Crystal, Symmetry, System, experiment, Theory, Atomic volume [Å³ per atom]
Cs2CuF6, "Fm-3m, #225", -1.5% biaxial strain parallel to (001), unstrained Cs2CuF6 (Fm-3m): volume 19.41 Å³/atom (diffraction), PW91, 20
MgAl2CSi, P3m1, at 3 GPa, -, DFT (LDA), 14
indium(III) nitride, -, +1.5% biaxial strain parallel to (0001), unstrained InN (P63mc): volume 15.39 Å³/atom (diffraction), GFN1-xTB (tight binding), 18
LaYCo4Cd4As4, "Pm, #6", -, -, DFT-PBEsol, 18